Calculated properties

AlInAsSb(11-20) slab (space group R3m, #160), 8.6 Å thick film by HISS -> calculated smallest direct gap 2.004 eV
distrontium silicate(010) slab (space group Fddd, #70), 12.7 Å thick film by HISS -> calculated smallest direct gap 4.576 eV
cadmium mercury zinc selenide (CdHg₃ZnSe₅) (space group Imm2, #44) by r²SCAN (remark: doubtful: the gap is so narrow that the bands may be crossed or inverted) -> calculated smallest direct gap 0.026 eV
Al₃AsSb₂(10-10) slab (space group P6₃mc, #186), 3.7 Å thick film by HSE -> calculated smallest direct gap 2.227 eV
magnesium mercury telluride (MgHgTe₂) (space group P3m1, #156), (11-20) facet, 6.9 Å thick film by SCAN -> calculated smallest direct gap 1.749 eV
bowieite (dirhodium trisulfide), (010) facet, 11.9 Å thick film by r²SCAN (remark: doubtful: the gap is so narrow that the bands may be crossed or inverted) -> calculated smallest direct gap 0.222 eV [experiment: bulk Rh2S3 (Pbcn): band gap 0.8 eV (300 K, thermal activation)]
CoTeI (space group C2/m, #12), freestanding sheet, thickness of 3 layers by rVV10 -> calculated smallest direct gap 0.469 eV
calcium zinc oxysulfide(11-20) slab (space group P6₃mc, #186), 3.7 Å thick film by GGA-PBEsol -> calculated smallest direct gap 3.144 eV [experiment: bulk CaZnOS (hexagonal, P63mc): band gap 3.7 eV]
rubidium sodium sulfide (RbNaS) (space group P4/nmm, #129) by HSE -> calculated smallest direct gap 3.443 eV
beryllium cadmium mercury telluride (BeCdHgTe₃) (space group Cm, #8) by HISS+SOC -> calculated smallest direct gap 1.571 eV
gallium selenide (Ga₂Se₅) (space group C2/m, #12), freestanding sheet, thickness of 2 layers by HSE12s -> calculated smallest direct gap 2.466 eV
Ti₂GeO₆ (space group P4₂/mnm, #136) by r²SCAN+D3(BJ)-ATM -> calculated smallest direct gap 1.772 eV
beryllium zinc sulfide (BeZnS₂), thin (010)-oriented layer, film thickness ca. 12 Å, Miller–Bravais indices {10-10} in the underlying hexagonal lattice by MS-PBEl -> calculated smallest direct gap 3.700 eV
thallium hafnium selenide (Tl₂HfSe₃) (space group P2₁/m, #11), (010) facet, 4.0 Å thick film by EV93 -> calculated smallest direct gap 2.202 eV
thallium aluminum molybdate (space group P-3m1, #164) by HISS -> calculated smallest direct gap 5.786 eV
yttrium indium tin bromide (YInSnBr₆) (space group P312, #149), (11-20) facet, 3.7 Å thick film by GGA-PBEsol -> calculated smallest direct gap 2.529 eV